Computed values

## SrAlSiN$_{3}$ (Cc, monoclinic)
an estimate of Ce³⁺'s light (PBEsol ΔSCF and a learned potential's force constants) results
predicted Stokes shift ΔS of the Ce³⁺ activator: 0.42 eV
estimated FWHM of each of the two Ce³⁺ emission bands at 300 K: 259 meV

## calcium aluminum silicon nitride (CaAlSiN$_{3}$) (Cc, monoclinic)
an estimate of Ce³⁺'s light (PBEsol ΔSCF and a learned potential's force constants) results
predicted Stokes shift ΔS of the Ce³⁺ activator: 0.32 eV
estimated FWHM of each of the two Ce³⁺ emission bands at 300 K: 232 meV